r2SCAN meta-GGA predicts that iron monoaluminide in Cmcm, no. 63 has an E_f of -0.09 eV/atom. Experimentally, FeAl (Pm-3m) has a formation enthalpy of -50 kJ/mol (thermochemical measurement).
LAK gives Ta2TiN3 in Amm2 (remark: doubtful: it includes the strain energy of another functional's geometry) an E_f of -1.29 eV/atom.
r2SCAN meta-GGA gives BaAgIn2Ge in Imm2, no. 44 (remark: doubtful: it relaxed to a cell whose proportions differ from the given one's by over 8%) an E_f of -0.43 eV/atom.
GGA-PBEsol gives SrLa2O4 in Cmcm an E_f of -3.20 eV/atom.
r2SCAN meta-GGA gives YGaAlAs3 in C222_1, no. 20 an E_f of -0.68 eV/atom.
optB88-vdW gives MoAu2Ag in P4/mmm, no. 123 (remark: doubtful: it includes the strain energy of another functional's geometry) an E_f of 0.12 eV/atom.
PET-MAD-S 1.6+D3(BJ) (machine-learned potential) gives Sr2YAgF8 in I4/mmm, no. 139 an E_f of -3.85 eV/atom.
MS2 gives Ti3NiRh2 in P4/mmm, no. 123 (remark: doubtful: it includes the strain energy of another functional's geometry) an E_f of -0.61 eV/atom.
OFR2 gives BaAu3Si in Pm-3m, no. 221 an E_f of -0.49 eV/atom.
revTPSS predicts that VWGe2Si2 in P4mm has an E_f of -0.38 eV/atom.
LDA+SOC predicts that ZrMo2B2 in I4/mmm, no. 139 (remark: doubtful: it includes the strain energy of another functional's geometry) has an E_f of -0.44 eV/atom.
rVV10 gives GeSe2O8 in C2/m an E_f of -0.70 eV/atom.
HSE06 hybrid DFT predicts that Y4NiCu3 in P4/mmm, no. 123 has an E_f of -0.27 eV/atom.
GGA-PBEsol gives Ag3CuAu2Sn2 in Amm2 an E_f of -0.04 eV/atom.
optB88-vdW gives Hg4TeSe3 in P-43m, no. 215 an E_f of -0.22 eV/atom.
HSE06 hybrid DFT gives MgZn2PBr3 in Pm an E_f of -1.00 eV/atom.
r²SCAN+SOC predicts that BaAuSi3 in I4mm has an E_f of -0.40 eV/atom.
HSE06 hybrid DFT gives HfTaNb2N4 in P4mm, no. 99 (remark: doubtful: it includes the strain energy of another functional's geometry) an E_f of -1.20 eV/atom.
SCAN+rVV10 predicts that MnAu2 in I4/mmm, no. 139 has an E_f of -0.38 eV/atom.
SOGGA predicts that Ra2LaPO6 in Fm-3m, no. 225 has an E_f of -2.77 eV/atom.
GGA-PBEsol gives Na3AuS2 in R-3c an E_f of -0.89 eV/atom.
OFR2 gives ZrAuZn2 in P4/mmm, no. 123 an E_f of -0.30 eV/atom.
r2SCAN meta-GGA predicts that SrMgCd2Zn2 in P-3m1, no. 164 has an E_f of -0.22 eV/atom.
r²SCAN-L gives BaRuIrGe2 in I-4m2 an E_f of -0.60 eV/atom.